L11 CuNi (R-3m) / PBE (remark: doubtful) / density of states within about 0.2 eV of the Fermi level 0.901 states/eV per atom
InSe (P63mc) / revTPSS (remark: doubtful: it includes the strain energy of another functional's geometry) / energy relative to the I4/mcm structure 195.0 meV/atom
cubic ZnTe / LDA / volume 27.1 Å³/atom; vs expt.: volume 28.22 Å³/atom (diffraction)
In2SSe2 (P-3m1), ε_biax = +2% in the (0001) plane / r2SCAN+D3(BJ) / strain normal to the (0001) plane -1.541 %
Y4AsO4Cl (P2/m), +0.5% uniaxial strain along [010] / PBE / volume 17.4 Å³/atom
SnTiPb2O6 (Amm2) / PBE / lowest optical phonon at the zone centre (negative if imaginary) 35.07 cm⁻¹ / mean electronic relative permittivity 6.256
C15 ZrV2 (Fd-3m), -1.2% biaxial strain in the (001) plane / MACE-MPA-0 (machine-learned potential) / volume 16.5 Å³/atom; vs expt.: unstrained ZrV2 (Fd-3m): volume 17.15 Å³/atom (diffraction)
InN (Fm-3m), on the lattice of YN / HSE06 / theoretical band gap 0.00 eV; vs expt.: unstrained InN (P63mc): band gap 0.7 eV (photoluminescence)
wurtzite GaAs (P63mc), at 0.5 GPa / bond-order (force field) (remark: without LO-TO splitting) / top optical phonon 311 cm-1; vs expt.: GaAs (P63mc): highest zone-centre phonon 267 cm⁻¹ (nanostructure, Raman scattering at room temperature)
BiLaO3 (R3c), at 2.5 GPa / PET-OMat-S (machine-learned potential) / volume 16.9 Å³/atom
Cu3IrZr4 (P4/mmm) / PBEsol / volume 17.0 Å³/atom
PbCsBr2Cl (P4/mmm), ε_biax = +2% in the (110) plane / GW (G₀W₀@PBE) / theoretical smallest direct gap 2.373 eV; vs expt.: unstrained PbCsBr2Cl (alloy, Pnma): band gap 2.59 eV
Zr3Mo2N5 (R-3m), at 2 GPa / PBEsol / density of states within about 0.2 eV of the Fermi level 0.486 states/eV per atom
CuAu-type In0.5Ga0.5P, +3% biaxial strain parallel to (001), zero out-of-plane strain / GFN1-xTB (tight binding) / energy relative to the unstrained cell 19.80 meV/atom / mean in-plane stress, positive in tension 4.102 GPa
NbBiLi2O6 (R3), ε_biax = -1% in the (10-10) plane / PBE / energy relative to the unstrained cell 1.914 meV/atom / mean in-plane stress, positive in tension -2.358 GPa
IrLi (P-6m2) / PBEsol / lattice constant a 2.638 Å / lattice constant c 4.363 Å / density 12.58 g/cm³ / mean distance to the nearest neighbour 2.638 Å; vs expt.: a = 2.65, c = 4.399 Å (hexagonal, isostructural to LiRh (P-6m2), powder XRD)
SnSi2O6 (C2), P = 3 GPa / HSE06@PBE / theoretical band gap 5.32 eV
Zr5SiN8 (I-4) / PET-OMat-S (machine-learned potential) / bulk modulus 111 GPa
LiMgIn2 (F-43m), at 6 GPa / PBE / density of states within about 0.2 eV of the Fermi level 0.458 states/eV per atom / mean Fermi velocity 8.989 10⁵ m/s
SnMgGe2Sb4 (Cm), uniaxial strain ε = +1.5% along [010] / MACE-MPA-0 (machine-learned potential) / energy relative to the unstrained cell 1.128 meV/atom / uniaxial stress, positive in tension 0.877 GPa
hexagonal Y2O3 (P-3m1), ε_biax = +1% in the (10-10) plane / HSE06@PBE / theoretical smallest direct gap 6.282 eV; vs expt.: unstrained Y2O3 (Ia-3): optical gap 5.61 eV (polycrystal, Tauc analysis of the UV absorption edge)
RuTiTe (F-43m), fixed TiFeTe cell / PBE / hole mass (harmonic mean over directions) 0.625 m_e / shear modulus (Hill average) 67.39 GPa / Young's modulus (Hill average) 185.8 GPa / elastic constant C11 345.1 GPa / elastic constant C12 209.1 GPa
B4PN3 (P-43m) / PBEsol / energy of formation -0.64 eV/atom
Ba2Sb (I4/mmm) / r²SCAN / theoretical band gap 0.00 eV
NbScO4 (P-4m2) / LDA / hole mass (harmonic mean over directions) 1.181 m_e
TiSiO4 (P2), ε_biax = +3% in the (100) plane / LDA / theoretical smallest direct gap 3.837 eV
In2CdTe4 (P1) / r²SCAN / energy relative to the I-4 order 12.44 meV/atom
Sn5Si9 (Imm2) / GFN1-xTB (tight binding) / volume 25.6 Å³/atom
NbSeTe (P-6m2), P-6m2-ordered, unlike-pair fraction 35% / PET-OMat-S (machine-learned potential) (remark: doubtful: it includes the strain energy of another functional's geometry) / energy of formation -0.61 eV/atom
Nb3AsP2 (Cm) / AM05 / density of states within about 0.4 eV of the Fermi level 0.284 states/eV per atom
NiAs-type NiSe, P = 2.5 GPa / r²SCAN (remark: without LO-TO splitting) / top optical phonon 220 cm-1
InBr, two-dimensional crystal / HSE06@PBE / theoretical smallest direct gap 3.101 eV